Calculated properties

| compound | symmetry | case | functional | remark | result | experiment |
|---|---|---|---|---|---|---|
| Be₁₂Ta | I4/mmm | - | WC | - | density of states within about 0.4 eV of the Fermi level 0.192 states/eV per atom | - |
| Zr₂TaCo₃ | Cm | - | PBEsol | - | density of states within about 0.4 eV of the Fermi level 0.984 states/eV per atom; spin polarisation near the Fermi level -12.96 %; largest spin moment on one atom 1.067 μB | - |
| Mg₇S₄Se₃ | R3m | - | PET-MAD-S 1.6+D3(BJ) (machine-learned potential) | - | lowest optical phonon at the zone centre (negative if imaginary) 31.72 cm⁻¹ | - |
| ordered W₀.₂₅Mo₀.₇₅S₂ | Imm2 | - | PET-OMat-S+D3(BJ) (machine-learned potential) | - | formation energy -1.00 eV/atom | - |
| Hf₂TaS₃Se₃ | P3m1 | -2.4% equibiaxial strain in (0001) | PBE+D3(BJ) | - | volume 20.9 Å³/atom | - |
| V₆PN₂ | P312 | - | PET-OMAD-S (machine-learned potential) | - | shear modulus (Hill average) 98.47 GPa; Young's modulus (Hill average) 257.4 GPa; elastic constant C11 327.2 GPa; elastic constant C12 157.4 GPa; elastic constant C13 170.8 GPa; elastic constant C33 351.9 GPa | - |
| Fe3Ni3AlSb | Amm2 | -0.75% biaxial strain in the (001) plane | PBE | - | density of states within about 0.2 eV of the Fermi level 0.758 states/eV per atom; spin polarisation near the Fermi level -26.30 %; largest spin moment on one atom 2.015 μB | - |
| CdSeMoO₆ | - | sheet, biaxially strained in plane by -1.5% | r2SCAN | - | energy relative to the unstrained cell 3.381 meV/atom; mean in-plane stress, positive in tension -2.161 N/m | - |
| Al₂Cu | P-3m1 | +4.5% equibiaxial strain in (11-20) | PBEsol | - | strain normal to the (11-20) plane -3.696 % | - |
| TaGe | F-43m | - | AM05 | without LO-TO splitting | highest zone-center phonon frequency 241 cm-1 | - |
| CoCrO₃ | R32 | - | PBE | - | formation energy -1.51 eV/atom | - |
| CrAuO₂ | R-3m | under 10 GPa | LDA (VWN) | - | largest spin moment on one atom 2.530 μB | - |
| Hf₂Zr₂CN₂ | R3m | - | PBE | - | theoretical band gap 0.00 eV | - |
| GaInO₃ | C2/m | under 6 GPa | PET-OMAD-S (machine-learned potential) | - | volume 11.1 Å³/atom | GaInO3 (P63/mmc) at ambient pressure: volume 11.42 Å³/atom (diffraction) |
| nickel aluminum oxide (NiAl₂O₄) | Fd-3m | - | PBEsol | - | formation energy -2.38 eV/atom | formation enthalpy -1915.9 kJ/mol (298 K) |
| Sn₂ZrTiO₆ | P4mm | - | PBE | - | density 5.474 g/cm³; mean distance to the nearest neighbour 2.008 Å; lattice constant a 5.575 Å; lattice constant c 4.611 Å; mean distance from the Sn site to its 12 nearest neighbours 2.909 Å | - |
| FeCoPtNi | Pmmm | [010] axis strained by -1.5%, remaining dimensions unchanged | PBEsol | - | largest spin moment on one atom 2.822 μB; uniaxial stress, positive in tension -5.029 GPa | - |
| Pd₂Ni₆GeSi₇ | Pm | [010] axis strained uniaxially by -0.75% | PBEsol | - | volume 12.7 Å³/atom | - |
| HfMoN2 | P-6m2 | - | PBE | - | lattice constant a 3.639 Å; lattice constant c 4.446 Å; density 9.851 g/cm³; mean distance to the nearest neighbour 2.101 Å; shortest distance from N to its first shell of neighbours 2.101 Å; longest distance from N to its first shell of neighbours 2.223 Å | - |
| AgCuAl₂ | P2/m | +1.2% equibiaxial strain in (001) | PBE | - | longest distance from Cu to its first shell of neighbours 2.934 Å; strain normal to the (001) plane -1.440 % | - |
| Sr₃CoSb₂O₉ | Immm | - | PBE+U | - | volume 13.3 Å³/atom | - |
| ordered AlAs₀.₇₅Sb₀.₂₅ | Pmm2 | -2.4% equibiaxial strain in (100) | LAK | - | theoretical smallest direct gap 1.538 eV | - |
| MnCuZnAl | P4mm | - | PBEsol | - | density of states within about 0.4 eV of the Fermi level 0.458 states/eV per atom; spin polarisation near the Fermi level -20.96 %; largest spin moment on one atom 2.735 μB | - |
| InOBr | Pmmn | - | PBE+D3(BJ) | - | volume 21.7 Å³/atom | - |
| vacancy-ordered double perovskite caesium hexachloroplatinate | - | -0.75% equibiaxial strain in (001) | PBEsol | doubtful | hole mass (harmonic mean over directions) 3.189 m_e | - |
| MoSi2C3 | P3m1 | +1% biaxial strain in the (0001) plane | PET-OMat-S (machine-learned potential) | - | energy relative to the unstrained cell 3.055 meV/atom; mean in-plane stress, positive in tension 4.036 GPa | - |
| MnP-type PdGe | Pnma | -1% biaxial strain in the (010) plane | PBEsol | - | lattice constant a 5.652 Å; lattice constant b 3.632 Å; lattice constant c 6.137 Å; density 9.440 g/cm³; mean distance to the nearest neighbour 2.478 Å; shortest distance from Pd to its first shell of neighbours 2.478 Å | PdGe (Pnma): a = 5.8, b = 3.5 Å (powder, X-ray diffraction, on the paper's own axes) |
| ordered PbS₀.₂Se₀.₈ | Immm | - | mBJ | doubtful | mean electron effective mass 0.20 m_e | - |
| SiTeO₄ | Cmmm | - | MACE-MPA-0+D3(BJ) (machine-learned potential) | - | volume 11.0 Å³/atom | - |
| GaYAs₂ | P3m1 | - | HSE06@PBE | - | theoretical band gap 0.73 eV | - |
| GdAgOSe | I4₁md | - | PBEsol | - | formation energy -1.50 eV/atom | - |
| Pb5SnSe6 | P2/m | -0.8% biaxial strain in the (010) plane | r2SCAN | - | longest distance from Sn to its first shell of neighbours 3.036 Å | - |